{"compound": "HfSi2N4", "space_group": "Pm", "method": "DFT-PBE", "mean atomic volume [Å³ per atom]": 12}
{"compound": "HfEuO2Cl2", "space_group": "P4mm", "method": "MACE-MPA-0 (machine-learned potential)", "mean atomic volume [Å³ per atom]": 18}
{"compound": "HfSnS2Se2", "space_group": "Pm", "system": "+1% uniaxial strain along [001]", "method": "PET-OMAD-S+D3(BJ) (machine-learned potential)", "mean atomic volume [Å³ per atom]": 22}
{"compound": "TaRuC2", "space_group": "P-6m2", "system": "at 3 GPa", "method": "DFT-PBE", "mean atomic volume [Å³ per atom]": 10}
{"compound": "simple cubic tin", "method": "r2SCAN+D3(BJ)", "mean atomic volume [Å³ per atom]": 28, "experimental value": "Sn (I41/amd): volume 27.05 Å³/atom (diffraction)"}
{"compound": "ZnCoO2", "space_group": "Cm", "method": "DFT-PBEsol", "mean atomic volume [Å³ per atom]": 11}
{"compound": "rhombohedral barium titanate", "method": "AM05", "mean atomic volume [Å³ per atom]": 13, "experimental value": "volume 12.84 Å³/atom (diffraction)"}
{"compound": "Ga2NAs", "space_group": "P3m1", "system": "biaxially strained by +0.5% in the (10-10) plane", "method": "PBE+D3", "mean atomic volume [Å³ per atom]": 17}